Computed values

Calculations on a (010)-oriented Na3Fr2I5 surface in C2/m (9.9 Å thick layer) with DFT (PBEsol) yield an electron affinity of 2.20 eV.
With r²SCAN+rVV10, we obtain for Pd2MnO6 in P-31m a calculated widest DOS gap near the Fermi level E_F of 1.167 eV and a calculated HOMO-LUMO energy gap ΔE_HL of 1.167 eV.
Calculations on infinite-layer FeCaO2 in P4/mmm with DFT (r2SCAN) yield a total magnetic moment per atom of 1.00 μ_B/atom.
Calculations on a (010)-oriented ordered Ga0.5Al0.5P0.5Sb0.5 surface in Cm (4.1 Å thick layer) with DFT (r2SCAN) yield an electron affinity of 3.71 eV.
Calculations on neutral V_Sb in Cs4Rb2SbBi in P-6m2 (pure-element reservoirs, 32-atom supercell) with DFT-LDA (remark: doubtful: it includes the strain energy of another functional's geometry) yield a defect formation energy of 2.22 eV.
With DFT (PBEsol), we obtain for PbHfO3 in R-3c a calculated electronic band gap of 2.66 eV. Experimentally, PbHfO3 (perovskite, Pbam) has a band gap of 3.4 eV (optical measurement).
Calculations on S_Se in Sn3SeTe2 in P-3m1 (1 in every 4 substituted) with MS-PBEl (remark: doubtful: the cells may differ in a second way, such as a distortion that only some of them made, so their differences needn't come from the stated change) yield a substitution energy E_sub of 0.12 eV.
Calculations on the (010) surface of Cs2PdS2 in Immm (18.4 Å film) with r²SCAN+SOC yield an electron affinity of 3.05 eV.
With DFT (r2SCAN), we obtain for O_N (next to 1 Li, 1 Nb and 4 Sc) in NbSc2LiN4 in Fmm2 (1 in every 16 substituted) a substitution energy E_sub of -2.73 eV.
With HSEsol, we obtain for a (100)-oriented Ni2HfB2 surface in I4/mmm (6.8 Å thick layer) (remark: doubtful: it includes the strain energy of another functional's geometry) an E_surf of 3.51 J/m².
With HSEsol, we obtain for Cd_Ga (site 3 of 3) in ordered In0.25Ga0.75Se in P63mc (1 in every 18 substituted) a calculated widest DOS gap near the Fermi level E_F of 0.868 eV, a calculated HOMO-LUMO energy gap ΔE_HL of 0.000 eV and a largest single-site spin moment (m_max) of 0.120 Bohr magnetons.
With vdW-DF-cx, we obtain for the (001) surface of HfCrP in Pnma (7.5 Å film) a total magnetic moment per atom of 0.00 μ_B/atom.